DFT results

IrRu8 (I4/mmm) | SevenNet-l3i5 (machine-learned potential) | bulk modulus: 327 GPa
antimony trioxide (P6$_{3}$mc, no. 186), at 8 GPa | MS-B86bl | theoretical smallest direct gap: 0.799 eV; vs observed: Sb2O3 (Pccn): optical gap 3.32 eV (taking the transition as direct, at an unstated temperature, by diffuse reflectance, on a powder)
PtCoSi (P4/nmm, no. 129), -2.25% uniaxial strain along [001] | GGA-PBEsol | volume: 12.4 Å³/atom
Cs2Na2HfS4 (C222) | MN15-L | theoretical smallest direct gap: 3.116 eV
MnTl$_{2}$F$_{4}$ (I4/mmm, no. 139) | HSE | net moment: 0.71 μB/atom
silver chromium thiophosphate (P2/c, no. 13), +2.4% uniaxial strain along [001] | rev-vdW-DF2 (remark: not the ground state; doubtful) | hole mass (harmonic mean over directions): 1.105 m_e
Nb$_{2}$K$_{3}$S$_{11}$ (C2/c, no. 15) | GGA-PBEsol (remark: doubtful: the differences between the cells may be largely numerical noise or rounding) | mean electron mass: 3.80 m_e
B2 YMg (Pm-3m, no. 221) | LDA | density of states within about 0.2 eV of the Fermi level: 1.211 states/eV per atom | mean Fermi velocity: 2.801 10⁵ m/s | shear modulus (Hill average): 21.64 GPa | Young's modulus (Hill average): 56.15 GPa | elastic constant C11: 56.49 GPa | elastic constant C12: 41.09 GPa; vs observed: shear modulus 26.8 GPa (Voigt average from measured stiffnesses), C11 53.3 GPa, C12 36.4 GPa